Computed values

CdMg4O5 [I-4m2], +0.8% biaxial strain in the (001) plane / r2SCAN / strain along the (001) plane normal -1.266 %
WC-type NbN [P-6m2, No. 187], biaxially strained by -0.5% in the (0001) plane / r2SCAN / theoretical VBM–CBM gap 0.00 eV [observed: unstrained NbN (Fm-3m): band gap 0 eV (a metal, no gap)]
V<sub>2</sub>MnGeP [P6<sub>3</sub>/mmc, No. 194] / PBE / a-axis length 3.845 Å / lattice parameter c 10.64 Å
NbW3Te8 [Pm] / rev-vdW-DF2 / density of states within about 0.4 eV of the Fermi energy 0.352 states/eV per atom
MgIn<sub>2</sub>S<sub>4</sub> [Fd-3m, No. 227] / MACE-MPA-0 (machine-learned potential) / ΔH<sub>f</sub> -0.82 eV per atom
Ni4N [P-43m], +2% biaxial strain in the (001) plane, other dimensions held / PBE / density of states within about 0.2 eV of the Fermi energy 0.959 states/eV per atom / strain energy per atom 8.439 meV per atom / mean in-plane stress (negative in compression) 6.324 GPa
HfGeO<sub>4</sub> [Cmmm, No. 65] / SevenNet-0 (machine-learned potential) (remark: without LO-TO splitting) / top zone-centre optical mode 767 cm⁻¹
GeSb<sub>2</sub>S<sub>4</sub>, two-dimensional crystal, uniaxially strained in-plane by +2.4%, normal to a shortest lattice vector / LDA / theoretical VBM–CBM gap 0.00 eV